Computed values

optB88-vdW run on GeSb₂S₄ (space group R-3m, rhombohedral) finished: E_form = -0.18 eV atom⁻¹
DFT (r2SCAN) run on ZrHfO4 (space group P-4m2) finished: E_form = -3.83 eV atom⁻¹
DFT (PBEsol) run on K2TaNbO6 (space group Fm-3m), at 5 GPa finished: relative permittivity εr (electronic contribution, averaged over directions) = 5.811, static refractive index n(0) averaged over directions = 2.411, Δn (ne − no) = 0.000 [measured: KTa0.5Nb0.5O3 (alloy): refractive index = 2.275 (film, at 488 nm)]
DFT (r2SCAN) run on Ag₂NiSn (space group Pm, monoclinic) finished: electronic density of states near the Fermi level (within about 0.2 eV) = 0.415 states/eV per atom
rigid-ion Morse (force field) run on MnCr₂O₄ (space group I4₁md, tetragonal), under biaxial strain of -1.5% in the (100) plane finished: cell volume per atom = 10.8 Å³ per atom [measured: unstrained MnCr2O4 (Fd-3m): volume = 10.72 Å³/atom (diffraction)]
PBE+D3(BJ) run on WSeTe (space group P-6m2, hexagonal), under biaxial strain of +1.5% in the (0001) plane (remark: without LO-TO splitting) finished: top zone-centre optical mode = 287 cm^-1
hybrid DFT (HSE06) run on ordered Ca₀.₅Sr₀.₅TiO₃ (space group P4mm, tetragonal) finished: calculated minimum direct band gap = 4.019 eV
DFT (LDA) run on AlB₂N₃ (space group C2/m, monoclinic) finished: calculated minimum direct band gap = 2.888 eV